Computed values

r²SCAN+rVV10 gives Ho4Zr3O12 (P-1) a shear modulus of 83 GPa and an E-modulus of 217 GPa. r²SCAN+rVV10 predicts that the (10-14) surface of Sc2GeS (R-3m) has a WF of 4.06 eV. r2SCAN gives a (0 0 1)-oriented SrYScTe4 surface (Pnma) a surface energy per unit area of 0.50 J m⁻². r2SCAN gives SrCuZn(PO4)2 (P-1) a volume of 11.7 A^3/atom. r²SCAN+rVV10 predicts that CsRb2Sb2Cl9 (P-3m1) has a ΔH_f of -1.67 eV atom⁻¹. r2SCAN gives Zr3TaFe8 (R3m) a volume of 14.5 A^3/atom. derived from HSE06, and from the study of doping limits (r²SCAN+rVV10, against HSE06's band edges) gives Ca3PdSb2 (Pnma) a width of the Fermi-level window between the doping limits of 2.02 eV. SCAN gives InIr2O6 (P2_1/m) a magnetic moment of 0.00 Bohr magnetons per atom. HSE06 gives CaZrTi2O7 (P-1) a ΔH_f of -3.36 eV atom⁻¹. In experiments on CaZrTi2O7 (zirconolite, C2/c), the formation enthalpy is -3713.8 kJ/mol, or -3.4992 eV/atom (298.15 K, oxide melt solution calorimetry). r2SCAN gives a (1 1 2)-oriented Pt4Cu3Al surface (I4/mmm) a WF of 4.88 eV. r2SCAN predicts that a (1 0 0)-oriented ordered Zr0.125Ti0.875N surface (Fm-3m) (remark: on the TiN side of (100), O next to Ti, H to N) has an E_ads(dissociated H2O, adjacent fragments, r2SCAN) of -0.74 eV. band alignment in G0W0 (on r²SCAN's bands) gives a (1 0 0)-oriented ordered Cd0.5Zn0.5Se surface (P-4m2) an IP (G0W0) of 6.75 eV and an electron affinity χ of the lowest-energy surface from G_0W_0 of 4.64 eV. the Bethe-Salpeter equation (on r²SCAN's bands) predicts that CuMg2AlS4 (I-42m) has a S_1 exciton binding energy (BSE) of 0.190 eV, a splitting between the lowest singlet and the first non-dark singlet of 0.000 meV and a singlet–triplet energy gap ΔE_ST of 29.5 meV. r²SCAN+rVV10 gives a (3 1 -1)-oriented Ta6Mo surface (C2/m) a surface energy per unit area of 2.96 J m⁻². HSE06 gives BeIn2Se4 (I-42m) a computed minimum vertical gap between the valence and conduction bands of 1.96 eV and a computed band gap with SOC of 1.81 eV. r2SCAN predicts that Sc3Pt5 (P-62m) has a shear modulus of 27 GPa and an E-modulus of 76 GPa. HSE06 gives La2NiCoO6 (R-3) a ΔH_f of -2.42 eV atom⁻¹. an estimate of Ce³⁺'s light (PBEsol ΔSCF and a learned potential's force constants) gives Ca3Ga2Si3O12 garnet an estimated ΔE_Stokes(Ce³⁺) of 0.21 eV and an estimated bandwidth of each component of the Ce³⁺ emission doublet at 300 K of 195 meV. r2SCAN gives a (1 1 1)-oriented Mg8Hg8Zn16SeS31 surface (Cm) a surface energy per unit area of 0.47 J m⁻². r2SCAN predicts that Zr2TiO6 (P4_2/mnm) has a r2SCAN high-frequency relative permittivity of 5.34. r2SCAN predicts that a (0 4 1)-oriented ZnGa surface (Cmcm) has a WF of 4.18 eV. r2SCAN predicts that Na4F3 (R-3m) has a ΔH_f of -2.48 eV atom⁻¹. DD-RSH-CAM with spin-orbit coupling predicts that scheelite-type barium tungstate has a computed bandgap difference (lowest direct − fundamental, DD-RSH-CAM) of 0.07 eV. HSE06 gives Ca2CeO4 (Pbam) a computed band-gap energy of 4.23 eV. r²SCAN+U predicts that Sr7ZnW16O48 (Cm) has a volume of 13.7 A^3/atom. r²SCAN+rVV10 predicts that AlAsSe3 (P2_1) has a mass density of 4.41 g/cm3, a formation energy with respect to competing phases of 47 meV/atom and a cohesive energy per atom of 3.50 eV atom⁻¹. r2SCAN predicts that Y2Rh3Sn5 (Cmc2_1) has a volume of 21.0 A^3/atom. In the lab, Y2Rh3Sn5 (Cmc21) shows a volume of 20.57 Å³/atom (diffraction). r2SCAN predicts that BaSr11Cu12Sc12Se36 (Imm2) has a magnetic moment of 0.00 Bohr magnetons per atom. r2SCAN predicts that La2Ni2Si (Immm) has a magnetic moment of 0.00 Bohr magnetons per atom. r²SCAN+rVV10 gives Ag2AuInBi2 (Cmcm) a computed band-gap energy of 0.00 eV. r2SCAN gives a (-1 1 1)-oriented Ga27As25N2 surface (P1) an E_ad (intact CO2, r2SCAN) of -0.19 eV. r2SCAN predicts that quartz-type boron arsenate (P3_121) (remark: without LO-TO splitting) has a maximum zone-center phonon frequency (no LO-TO splitting) of 1115 1/cm.